First-principles data

HgO6Pb2Te (space group Fm-3m) by GGA-PBEsol (remark: without LO-TO splitting) -> highest optical phonon frequency at Γ 722 cm-1
ordered Sc2Se1.5Te1.5 (space group P2/m) by PET-OMAD-S+D3(BJ) (machine-learned potential) (remark: without LO-TO splitting) -> highest optical phonon frequency at Γ 297 cm-1
PbS2Sn (space group R-3m) by CHGNet 0.3.0 (machine-learned potential) (remark: without LO-TO splitting) -> highest optical phonon frequency at Γ 184 cm-1
ClNa, in the unit cell of NaBr by SevenNet-0 (machine-learned potential) (remark: without LO-TO splitting) -> highest optical phonon frequency at Γ 80 cm-1 [experiment: ClNa (Fm-3m): highest zone-centre phonon = 164 cm⁻¹ (film, far-infrared transmission)]
GeS2 (space group Ibam), in the unit cell of SiS2 by rVV10 (remark: without LO-TO splitting) -> highest optical phonon frequency at Γ 438 cm-1
In2Pb (space group Fd-3m) by PET-OMat-S (machine-learned potential) (remark: without LO-TO splitting) -> highest optical phonon frequency at Γ 166 cm-1
chalcopyrite MgN2Si by PET-OMAD-S+D3(BJ) (machine-learned potential) (remark: without LO-TO splitting) -> highest optical phonon frequency at Γ 873 cm-1 [experiment: MgN2Si (wurtzite-derived orthorhombic, Pna21): highest zone-centre phonon = 1026 cm⁻¹ (powder, Raman)]
O7Sb2Ti2 (space group Fd-3m) by GGA-PBEsol (remark: without LO-TO splitting) -> highest optical phonon frequency at Γ 748 cm-1
beta-Ge3N4 (space group P63/m), (0001) biaxial strain, ε = -1.5% by GGA-PBEsol (remark: without LO-TO splitting) -> highest optical phonon frequency at Γ 912 cm-1 [experiment: unstrained Ge3N4 (Fd-3m): highest zone-centre phonon = 856 cm⁻¹ (powder, Raman spectroscopy)]
B32 GaLi by GGA-PBE (remark: without LO-TO splitting) -> highest optical phonon frequency at Γ 343 cm-1
InLiTe2 (space group P3m1) by DFT-LDA (remark: without LO-TO splitting) -> highest optical phonon frequency at Γ 380 cm-1
MgO7Zn6 (space group Cm) by rigid-ion Morse (force field) (remark: without LO-TO splitting) -> highest optical phonon frequency at Γ 673 cm-1